Simulation summary

Within r2SCAN, a neutral vacant Nb site in C5Nb2Ta3 (C2/m) (30-atom cell) is found to have an average DOS within approximately ±0.4 eV of the Fermi level of 0.262 states/eV per atom.
In the lab, NaNO2 (Imm2) shows a volume of 13.83 Å³/atom (diffraction). Within r2SCAN, NaNO2 (Imm2) is found to have a volume of 13 Å3/atom.
The (001) surface of N3Ti2Zr (Immm) (18.6 Å film) was studied in PBE, where its surface energy per unit area equals 2.7 J m⁻².
Experimentally, Fe (Im-3m) has a volume of 11.70 Å³/atom (8 K, diffraction). bcc Fe (Im-3m) was studied in EAM (force field), where its volume equals 12 Å3/atom.
An In-on-W substitution in MoSe2Te2W (P-6m2) (1 in 4) was studied in rev-vdW-DF2 (remark: doubtful), where its substitution energy E_sub equals 1.9 eV.
Within PBEsol, the (100) surface of Ca2Sb (I4/mmm) (4.7 Å film) is found to have a surface energy per unit area of 0.6 J m⁻².
Within MACE-MPA-0 (machine-learned potential), the (001) surface of BiSn (Cmce) (9.7 Å film) is found to have a surface energy per unit area of 0.3 J m⁻².
The (010) surface of LiSbSr (Pnma) (9.5 Å film) was studied in LDA, where its ionisation energy equals 3.3 eV.